Calculated properties

Within SCAN+rVV10, Mg2PdO4 [Cmmm] is found to have a volume of 10.6 Å³/atom.
Within r2SCAN, Sr6AlFeO2 [Fm-3m] (-1% uniaxial strain along [111]) (remark: doubtful) is found to have a volume of 27.5 Å³/atom.
Within HSE06+D3(BJ), Sc2Sb2S3Te3 [R-3m] is found to have a volume of 25.1 Å³/atom.
Within HSE12s, MgCd2ZnSO3 [Pm] (+1.6% uniaxial strain along [010]) is found to have a volume of 15.7 Å³/atom.
Within PET-OMat-S (machine-learned potential), MnIn4 [Im-3m] is found to have a volume of 23.7 Å³/atom.
Within OFR2, cubic perovskite BaNbO3 [Pm-3m] is found to have a volume of 13.6 Å³/atom. Measurements on it find a volume of 13.18 Å³/atom (diffraction).
BaInP [P3m1] was studied in PBEsol, where its volume equals 30.2 Å³/atom.
K2AgRhF6 [Fm-3m] was studied in r2SCAN+D3(BJ), where its volume equals 15.7 Å³/atom.
Within PET-MAD-S 1.6 (machine-learned potential), Cu2STe [R3m] is found to have a volume of 20.7 Å³/atom.
Within PET-OMat-S (machine-learned potential), In4AlGaN6 [Pm] is found to have a volume of 14.3 Å³/atom.
MoIr2Ga [P4/mmm] was studied in r2SCAN, where its volume equals 14.3 Å³/atom.
HgZnSeTe [P3m1] was studied in BLYP, where its volume equals 31.2 Å³/atom.
Within GFN1-xTB (tight binding), BeCu2Br2Cl2 [Fmm2] is found to have a volume of 23.3 Å³/atom.
Within mBEEF, SnSi6C [P3m1] (at 15 GPa) is found to have a volume of 16.8 Å³/atom.
Within MACE-MPA-0 (machine-learned potential), ZrAuIn [F-43m] is found to have a volume of 23.2 Å³/atom.
TaRuRhGa [F-43m] was studied in HISS, where its volume equals 14.5 Å³/atom.
InGa3AlN5 [R3m] (+1.6% biaxial strain in the (0001) plane) was studied in r2SCAN, where its volume equals 12.3 Å³/atom.
Within MACE-MPA-0 (machine-learned potential), Mn2Fe2N [P4/mmm] is found to have a volume of 10.4 Å³/atom.
Y2In2Se5S [Cm] was studied in r2SCAN+D3(BJ)-ATM, where its volume equals 28.3 Å³/atom.
Within PBEsol, Ta2Ti5 [I4/mmm] is found to have a volume of 16.8 Å³/atom.
Ti2FeIr2NiAl2 [P-4m2] was studied in MACE-MPA-0 (machine-learned potential), where its volume equals 13.6 Å³/atom.
YNi2Si2 [I4/mmm] (+2% biaxial strain in the (110) plane) was studied in r2SCAN, where its volume equals 15.1 Å³/atom. In the lab, unstrained YNi2Si2 (I4/mmm) shows a volume of 14.97 Å³/atom (diffraction).
CoSb2 [I4/mcm] was studied in BLYP, where its volume equals 21.3 Å³/atom.
Within r2SCAN, ZnAg3 [Pmmm] is found to have a volume of 16.5 Å³/atom.